Computed values

SiSSe (#14), 2D sheet, 2 ML; LDA; ionization energy 6.14 eV
CsLiMgS2 (#119), neutral Cs self-interstitial, supercell size: 25 atoms, reference: pure elements; r²SCAN; formation energy 3.66 eV
Ga3TeSeS, Al substitutional on Ga (next to 1 Ga, 1 S and 2 Te) in a sheet, with 5.56% aluminum; HSE06 (remark: doubtful); electron affinity 3.48 eV
Ag2Bi2O2SSe (#99), P substitutional on Se, sublattice concentration 1/4; HSE06+D3(BJ); substitution energy 2.13 eV
Mg6RhIn2 (#157), Cd substitutional on In, sublattice concentration 1/12; optB88-vdW (remark: doubtful: it includes the strain energy of another functional's geometry); substitution energy -0.01 eV
MgHfAs2 (#166); PET-OMat-S (machine-learned potential) (remark: without LO-TO splitting); highest zone-center phonon frequency 220 cm-1
Hf2SSe3 (P21/m), sheet, 1 layer; TASK; ionization energy 6.16 eV
MnCl2Br2 (P-1), Bi substituting for Mn, 1 in 6; r2SCAN+rVV10; net spin moment of the cell 14 μB; largest spin moment on one atom 3.067 μB
ScHfCuGa (F-43m), (110) surface, 9.2 Å film; r²SCAN; work function 4.06 eV
VRh2Ga (#123), neutral Ga-site vacancy, supercell size: 32 atoms, reference: pure elements; PBEsol; formation energy 2.08 eV
HfSeH2 (#166), 2D sheet, 1-layer slab; rev-vdW-DF2; electron affinity 4.70 eV
ZrRu2Si2 (#139); MS-PBEl; volume 15.5 Å³/atom
La3TiSb5 (#193), Mg substitutional on Ti, sublattice concentration 1/4; HSE06; substitution energy 1.04 eV
PdNi3GeSi3 (#146), neutral Pd-on-Ni antisite defect, supercell size: 32 atoms, reference: pure elements; WC (remark: doubtful: it includes the strain energy of another functional's geometry); formation energy 0.19 eV
Nb2WRuO8 (Cmmm); PBEsol+DMFT; calculated band gap 0.00 eV
Au12AgIn3 (Amm2), neutral In vacancy (site 2 of 2), 32-atom cell; PBEsol; density of states within about 0.4 eV of the Fermi level 0.313 states/eV per atom
wolframite-type scandium orthoniobate (#13); HISS; calculated widest gap near the Fermi level 6.052 eV; calculated gap between filled and empty levels 6.052 eV; vs experiment: band gap 4.8 eV (monoclinic wolframite-type, powder, UV-vis diffuse reflectance)
magnesium metavanadate (#12); DD-r2SCANH; calculated widest gap near the Fermi level 5.268 eV; calculated gap between filled and empty levels 5.268 eV
cesium hexafluoroiodate(V) (#148), (11-20) face, d_slab = 4.1 Å; PBEsol; electron affinity 3.44 eV
AgIn4SbSe8 (R3m), neutral Sb-on-In antisite (4-fold site), 28-atom cell; PBEsol; density of states within about 0.4 eV of the Fermi level 0.099 states/eV per atom
K4InBr4Cl (#87); r2SCAN+D3(BJ) (remark: doubtful: it includes the strain energy of another functional's geometry); energy of mixing from K4InBr5 and K4InCl5 in the I4/m structure 4.456 meV/atom
Hf2TaS3Te3 (#8); HSE06+D3(BJ); calculated band gap 0.00 eV
Hf2Mo3Si (#194), neutral Si-on-Hf antisite defect, periodic cell with 36 atoms; r2SCAN+D3(BJ); density of states within about 0.4 eV of the Fermi level 0.638 states/eV per atom
CrFeNi6 (#123), Au substitutional on Ni (next to 2 Cr, 2 Fe and 8 Ni), sublattice concentration 1/24; r²SCAN; density of states within about 0.4 eV of the Fermi level 0.859 states/eV per atom; spin polarisation near the Fermi level 12.09 %; net spin moment of the cell 39.12 μB; largest spin moment on one atom 3.230 μB